DFT results

revPBE+D3 gives B2 RhAl (Pm-3m) a ΔHf of -1.15 eV/atom. In experiments on RhAl (Pm-3m), the formation enthalpy is -212.7 kJ/mol, or -1.102 eV/atom (powder, direct synthesis calorimetry).
vdW-DF2 predicts that FeSi-type OsSi (P213) has a ΔHf of -0.08 eV/atom. In the lab, OsSi (P213) shows a formation enthalpy of -65.2 kJ/mol (298 K).
PBE+D3 predicts that euclase (AlBeHO5Si) has a ΔHf of -2.60 eV/atom. In the lab, it shows a formation enthalpy of -2533 kJ/mol (euclase, 298 K).
DFT-r2SCAN gives CsCl-type TlBr (Pm-3m) a ΔHf of -0.97 eV/atom. Experimentally, it has a formation enthalpy of -41.4 kcal/mol (single crystal, 298 K).
DFT (LDA) predicts that rock-salt LaTe (Fm-3m) has a ΔHf of -1.62 eV/atom. Measurements on it find a formation enthalpy of -279.2 kJ/mol (298 K, Knudsen effusion mass spectrometry).
DFT-PBEsol gives PrPt (Pnma) a ΔHf of -1.06 eV/atom. Experimentally, PrPt (Cmcm) has a formation enthalpy of -206.9 kJ/mol (298 K, high temperature calorimetry).
r2SCANh gives orthorhombic perovskite HfO3Sr (Pnma) a ΔHf of -3.67 eV/atom. Measurements on it find a formation enthalpy of -426.26 kcal/mol, or -3.6969 eV/atom (298 K).
DFT (LDA) predicts that cubic Laves phase LaAl2 (Fd-3m) has a ΔHf of -0.50 eV/atom. In the lab, it shows a formation enthalpy of -36 kcal/mol, or -0.52 eV/atom (298 K).
revPBE+D3 gives hexagonal La2O3 a ΔHf of -3.41 eV/atom. Experimentally, it has a formation enthalpy of -1793.7 kJ/mol (A-type, 298 K).
DFT-PBEsol gives tetragonal SrC2 (I4/mmm) a ΔHf of 0.10 eV/atom. In experiments on it, the formation enthalpy is -18 kcal/mol (298 K).
DFT-r2SCAN gives Na2CdGe2S6 (Cc) a ΔHf of -0.82 eV/atom.
PBE0 gives As2Mn2Zn (P-3m1) a ΔHf of -0.37 eV/atom.